{"compound": "epsilon-GaSe", "system": "neutral gallium vacancy (VGa) (site 2 of 2), under -0.75% of biaxial strain in the (0001) plane, 32-atom cell", "method": "PBE+D3", "remark": "doubtful", "net magnetic moment of the simulation cell (spin only) [Bohr magnetons]": 0.358, "maximum local spin moment [Bohr magnetons]": 0.052}
{"compound": "scheelite-type LuVO₄", "measured": "LuVO4 (I41/amd): volume = 12.80 Å³/atom (298 K, diffraction)", "method": "r²SCAN", "volume [Å3/atom]": 11}
{"compound": "rocksalt CaSe", "space_group": "Fm3̄m", "system": "(110) face, 8.3 Å film", "method": "PBEsol", "surface energy γ [J/m2]": 0.8}
{"compound": "trigonal Au₃AgIn", "space_group": "P3m1", "system": "(112̄0) face, 6.9 Å film", "method": "PBEsol", "remark": "doubtful", "electronic density of states near the Fermi level (within about 0.2 eV) [states/eV per atom]": 0.402}
{"compound": "orthorhombic WMoS₄", "space_group": "Pmma", "system": "two-dimensional (2D) nanosheet, 1 layer", "measured": "bulk Mo0.5W0.5S2 (alloy, P63/mmc): smallest direct gap = 1.86 eV (300 K, A exciton transition energy, exciton binding not added)", "method": "PBE+D3(BJ)", "calculated min. direct gap [eV]": 1.782}
{"compound": "rhombohedral MnHfO₃", "space_group": "R3c", "method": "PBE", "calculated largest Eg near the Fermi energy [eV]": 2.180, "calculated occupied-unoccupied gap [eV]": 2.180}
{"compound": "cubic FePtNi₆", "space_group": "Fm3̄m", "method": "TPSS", "remark": "doubtful: it includes the strain energy of another functional's geometry", "formation energy per atom [eV atom⁻¹]": -0.1}
{"compound": "CoP", "system": "(100) film, about 8 Å thick, with B for the outermost P", "method": "PBE", "electronic density of states near the Fermi level (within about 0.2 eV) [states/eV per atom]": 0.615}
{"compound": "rhombohedral Pb₂SSe", "space_group": "R3̄m", "system": "neutral sulfur self-interstitial (Sᵢ), 28-atom cell, from the pure elements", "method": "PBEsol", "remark": "doubtful: it includes the strain energy of another functional's geometry", "energy of formation [eV]": 0.8}
{"compound": "monoclinic Fe₃Co₂Ni₃", "space_group": "Pm", "method": "LAK", "electronic density of states near the Fermi level (within about 0.4 eV) [states/eV per atom]": 0.633, "electron spin polarization in an energy window around EF [%]": -64.97, "maximum local spin moment [Bohr magnetons]": 2.979}
{"compound": "In2Ga2P3As", "space_group": "R3m", "system": "Cd substituting for In (next to 4 P), 1 in 8", "method": "PBEsol", "remark": "doubtful", "ΔE_sub [eV]": 0.7}
{"compound": "ScInN2", "space_group": "R-3m", "system": "(11-20) surface, 9.9 Å film", "method": "r²SCAN", "remark": "doubtful: it includes the strain energy of another functional's geometry", "surface energy γ [J/m2]": 2.2}